Simulation summary

At the DFT (LDA) level, Bi1 Ca1 N1 (Pmmn, #59) (remark: without LO-TO splitting) shows a highest zone-center phonon of 465 cm⁻¹.
At the DFT (r2SCAN) level, rock-salt ZrC (Fm-3m) (+2% uniaxial strain along [111]) (remark: without LO-TO splitting) shows a highest zone-center phonon of 406 cm⁻¹. In experiments on unstrained ZrC (Fm-3m), the zone-centre TO phonon is 13 THz (zone-centre optical mode, TO and LO not distinguished).
At the DFT (PBEsol) level, Mo3B4 (Immm) (remark: without LO-TO splitting) shows a highest zone-center phonon of 785 cm⁻¹.
At the DFT (r2SCAN) level, Ga3 Hf2 Zr1 (Cmmm, #65) (+0.75% (001) biaxial strain) (remark: without LO-TO splitting) shows a highest zone-center phonon of 219 cm⁻¹.
According to r²SCAN+D3(BJ), 1T-palladium disulfide (lattice parameters set to PdSe2 values) (remark: without LO-TO splitting) has a highest zone-center phonon of 309 cm⁻¹. In experiments on PdS2 (Pbca), the highest zone-centre phonon is 482 cm⁻¹ (film, 10 nm, polarized Raman).
At the DFT (r2SCAN) level, Cu1 P3 Si2 (Imm2, #44) (-2% (100) biaxial strain) (remark: without LO-TO splitting) shows a highest zone-center phonon of 548 cm⁻¹.
According to PET-MAD-S 1.6 (machine-learned potential), Ge2 Hf1 Nb1 Ta2 (Cmcm, #63) (at 10 gigapascals) (remark: without LO-TO splitting) has a highest zone-center phonon of 288 cm⁻¹.
According to DFT (r2SCAN), Cu2GeS3 (Imm2) (remark: without LO-TO splitting) has a highest zone-center phonon of 397 cm⁻¹.
At the hybrid DFT (HSE06) level, B2 Rh3 Sc1 (P6/mmm, #191) (+4.5% shear deformation between [0001] and [1-100]) (remark: without LO-TO splitting) shows a highest zone-center phonon of 678 cm⁻¹.
At the DFT (PBEsol) level, In2 O5 Pb2 (P4/mmm, #123) (remark: without LO-TO splitting) shows a highest zone-center phonon of 696 cm⁻¹.
According to MACE-MPA-0 (machine-learned potential), CoGe2 (cobalt digermanide) (Fm-3m, #225) (lattice parameters set to CoSi2 values) (remark: without LO-TO splitting) has a highest zone-center phonon of 320 cm⁻¹.
At the PET-OMat-S (machine-learned potential) level, Hf4 N1 (Pm-3m, #221) (uniaxial [001] strain of -2.25%) (remark: without LO-TO splitting) shows a highest zone-center phonon of 532 cm⁻¹.